ordered GaP0.25As0.5Sb0.25 (Cm) | GFN1-xTB (tight binding) | G_VRH: 29.13 GPa | Young's modulus (Voigt–Reuss–Hill average): 75.06 GPa | Poisson's ratio νH in the Hill approximation: 0.289 | empirically estimated Vickers hardness: 4.398 GPa | longitudinal wave velocity of the polycrystalline aggregate: 4.484 km/s | S-wave velocity of the polycrystalline material: 2.444 km/s
Mg3Se2Te (P3m1) | LDA | V/N: 28 A^3/atom
barium zirconium tin oxide (Ba3ZrSn2O9) (P4/mmm) | r²SCAN | directionally averaged hole effective mass (harmonic mean): 1.804 m0
wurtzite CdSe (P63mc) | GGA-PBE | elastic constant C33: 73.34 GPa | elastic constant C44: 12.72 GPa | Poisson's ratio νH in the Hill approximation: 0.354 | longitudinal wave velocity of the polycrystalline aggregate: 3.483 km/s | S-wave velocity of the polycrystalline material: 1.657 km/s | Debye temperature (elastic): 178.9 K; vs lab value: C33 = 83.6 GPa (single crystal, 298 K), C44 = 13.4 GPa, Poisson's ratio = 0.37, longitudinal speed of sound = 3.68 km/s (polycrystal, 295 K, ultrasonic pulse-echo), transverse speed of sound = 1.622 km/s (polycrystal, 295 K, ultrasonic pulse-echo), Debye temperature = 181 K
MgGeZnO3 (P3m1) | GGA-PBEsol | density: 4.444 g/cm³ | ⟨dNN⟩: 1.997 Å | unit cell dimension a: 3.244 Å | cell length c: 8.624 Å | average nearest-neighbor distance at the 4-coordinate Ge site: 2.205 Å
TiCoGeSi3 (C2) | GGA-PBE | density: 5.357 g/cm³ | ⟨dNN⟩: 2.538 Å | unit cell dimension a: 4.684 Å | b lattice parameter: 8.059 Å | cell length c: 4.922 Å | lattice parameter β (conventional cell): 118.4 degrees
SnGe (I-4m2) | GFN1-xTB (tight binding) | min. optical phonon freq. at Γ (imag. as negative): 24.63 cm⁻¹
GeSSe (P1) | r²SCAN (remark: doubtful: it includes the strain energy of another functional's geometry) | relative energy E_rel (reference: I212121 ordering): 0.860 meV/atom